First-principles data

With DFT (r2SCAN), we obtain for InZnVO4 in P222_1 a magnetic moment per atom of 0.14 μB per atom.
Calculations on Mn3Co2Ni7 in P2/m ((001) plane strained biaxially by +1.6%) with DFT (PBEsol) yield an atomic volume of 10.9 Å³/atom.
With PET-MAD-S 1.6+D3(BJ) (machine-learned potential), we obtain for niobium monophosphide in I4_1md (-4.5% (100) biaxial strain, out-of-plane dimension fixed) a ΔE vs. the undeformed cell of 83.97 meV/atom and a ⟨σ_∥⟩ (tension positive) of -21.21 GPa.
Calculations on cubic perovskite lanthanum orthochromite with optB86b-vdW (remark: not the ground state; doubtful: the gap is so narrow that the bands may be crossed or inverted) yield a theoretical E_g of 0.12 eV. As measured, LaCrO3 (orthorhombic, Pnma) has an optical gap of 3.4 eV (optical measurement).
Calculations on PtCu2Al3 in P4/mmm with DFT (PBEsol) yield a lattice constant a of 3.114 angstrom, a unit-cell parameter c of 8.355 angstrom, a density ρ of 8.260 g/cm³ and an average nearest-neighbor distance ⟨d_NN⟩ of 2.597 angstrom.
Calculations on Ga3Sc2AlPN5 in P3 (+3% biaxial strain in the (11-20) plane) with DFT-LDA yield a hole conductivity effective mass (directional harmonic mean) of 0.450 m_0.
Calculations on PtIr3Ge4 in Pm with DFT (PBEsol) yield an atomic volume of 15.6 Å³/atom.
With PET-OMat-S (machine-learned potential), we obtain for MnGaTe2I in P2/m an atomic volume of 31.6 Å³/atom.
With PBE+rVV10L, we obtain for Ag2Cu2PF in P4mm (under 15 GPa) an electronic density of states near the Fermi level (within about 0.2 eV) of 0.244 states/eV per atom.
With SevenNet-l3i5 (machine-learned potential), we obtain for In2PN in R3m an atomic volume of 20.5 Å³/atom.
With DFT-LDA, we obtain for CaMnZn in P4/nmm an electronic density of states near the Fermi level (within about 0.2 eV) of 0.767 states/eV per atom, a spin polarization near E_F of -44.88 % and a largest local magnetic moment (spin contribution) of 3.252 μ_B.
Calculations on In3PAs2 in Cmc2_1 with optB86b-vdW yield a theoretical E_g of 0.00 eV. Experiment gives In3PAs2 (alloy, F-43m) a band gap of 0.7 eV (0 K, transmission edge and photoluminescence).
With DFT (r2SCAN), we obtain for TiZr2O6 in Immm an atomic volume of 10.4 Å³/atom.
Calculations on InGaAl2S6 in Cm with DFT (PBE) (remark: doubtful) yield a CBM effective mass of 0.46 m_0.
With DFT (r2SCAN), we obtain for AgIn in P2/m a density ρ of 8.909 g/cm³ and an average nearest-neighbor distance ⟨d_NN⟩ of 2.913 angstrom.
Calculations on lithium bismuthate in R-3c with DFT (PBEsol) yield an incompressibility of 116 GPa.
Calculations on WMoS3Se in P3m1 with PBE+D3(BJ) yield an atomic volume of 17.9 Å³/atom.
With DFT (PBE), we obtain for LiAgMn2O4 in P2/m (on the lattice of LiAgNi2O4) a magnetic moment per atom of 0.94 μB per atom.
Calculations on nevskite (BiSe) in P-3m1 with DFT-LDA yield a formation energy per atom of -0.27 eV/atom. Experiment gives it a formation enthalpy of -46.1 kJ/mol (298.15 K).
With PW91, we obtain for TiGe in F-43m (remark: doubtful: the cell is unstable against strain in DFT) a stiffness matrix element C11 of 64.81 GPa, a stiffness matrix element C12 of 72.81 GPa and a stiffness matrix element C44 of -5.87 GPa.
Calculations on ordered GaP0.5As0.5 in Cm with DFT (PBE) yield an incompressibility of 69 GPa.
Calculations on lead zirconate titanate 50/50 in P4/mmm (under 2.5 GPa) with MACE-MPA-0 (machine-learned potential) yield an atomic volume of 13.5 Å³/atom.
Calculations on CuAlCl2Br2 in Cm with PBE+D3(BJ) yield a shortest Cl–neighbor distance in the first coordination shell of 2.266 angstrom and a longest Cl bond length in the first coordination shell of 2.373 angstrom.
With rSCAN, we obtain for MoReTe4 in P-6m2 (remark: doubtful: it includes the strain energy of another functional's geometry) a formation energy per atom of -0.09 eV/atom.
With DFT (PBE), we obtain for PbSnSSe in R3m a lattice constant a of 4.265 angstrom, a unit-cell parameter c of 21.00 angstrom, a density ρ of 6.579 g/cm³, an average nearest-neighbor distance ⟨d_NN⟩ of 2.957 angstrom, a shortest S–neighbor distance in the first coordination shell of 2.944 angstrom and a longest S bond length in the first coordination shell of 3.016 angstrom.
With rev-vdW-DF2, we obtain for NbSbBr in P-6m2 (+1% (0001) biaxial strain, out-of-plane dimension fixed) an electronic density of states near the Fermi level (within about 0.2 eV) of 0.689 states/eV per atom, a ΔE vs. the undeformed cell of 1.683 meV/atom and a ⟨σ_∥⟩ (tension positive) of 1.471 GPa.
With DFT (PBE), we obtain for TlIn in R-3m an electronic density of states near the Fermi level (within about 0.2 eV) of 0.456 states/eV per atom and a Fermi-surface average of v_F of 12.14 10⁵ m/s.
Calculations on Nd2NiO4 in I4/mmm (at 9 GPa) with DFT (PBE) (remark: not the ground state) yield a ΔV/V_0 of -5.132 %.
With DFT (PBEsol), we obtain for Nb4InC3 in P6_3/mmc (+0.8% [0001] uniaxial strain) a mean transverse strain ε_trans of -0.172 %.
Calculations on Cu4InGa3O8 in P-3m1 with DFT (PBEsol) yield a CBM effective mass of 0.54 m_0.
With DFT (PBEsol), we obtain for Nb4CN3 in Pmmm an electronic density of states near the Fermi level (within about 0.2 eV) of 0.472 states/eV per atom.
With SevenNet-0 (machine-learned potential), we obtain for LaZrC4 in C2/m (remark: doubtful: it relaxed to a cell whose proportions differ from the given one's by over 8%) a lowest zone-center optical phonon frequency (negative if imaginary) of 88.00 cm-1.